compound	space group	system	method	remark	largest spin moment on one atom [μB]	observed
hexagonal KCoCl3(10-10) surface	P6_3/mmc, No. 194	d_slab = 11.8 Å	HSE06	-	2.711	-
monoclinic wolframite-type CuWO4(001) surface	P2/c, No. 13	d_slab = 5.0 Å	AM05	not the ground state; doubtful: the smearing may have much effect on the result	0.001	-
tetragonal K2NiBr5	P4/mmm, No. 123	-	HSE06	doubtful	1.280	-
La2RuAlO6	R-3	(11-20) surface, 11.1 Å film	r2SCAN	-	0.663	-
FeIrPt6	I4/mmm	(100) surface, 3.9 Å film	HISS	doubtful: the result may have an error that comes from the set-up or the analysis	3.686	-
cubic CsRbCdNiF6	F-43m, No. 216	-	LMBJ	not the ground state	1.882	-
trigonal VSn4S5Se5	P3m1, No. 156	neutral point defect Va(Sn) (site 3 of 4), simulation box of 45 atoms	HSE06+D3(BJ)	doubtful: the cells may differ in a second way, such as a distortion that only some of them made, so their differences needn't come from the stated change	1.837	-
BaSrRu2O6	I-42m	-	HSE06	-	1.251	-
BaOsCoO6	P312	(11-20) surface, 5.1 Å film	PBEsol+U	-	2.802	-
pyroxene-type FeGeO3(001) surface	-	d_slab = 10.0 Å	EV93	-	3.622	-
tetragonal SmCrO4	I4_1/amd, No. 141	-	r2SCAN	-	5.121	-
triclinic Pb13SbSn2S16	P1, No. 1	-	r2SCAN	doubtful	0.071	-
cubic NdPt2	Fd-3m, No. 227	-	PBEsol	-	3.088	-
tetragonal La3Cr2N6(101) surface	I4/mmm, No. 139	d_slab = 11.2 Å	HSE06	doubtful	1.759	-
rhombohedral CsNiF3	R3m, No. 160	-	r2SCAN	-	1.738	CsNiF3 (P63/mmc): ordered moment = 2.26 μB (for Ni, neutron diffraction)
trigonal Fe2Co3Ge(10-10) surface	P-3m1, No. 164	d_slab = 3.4 Å	HSE06	doubtful: the result may have an error that comes from the set-up or the analysis	3.295	-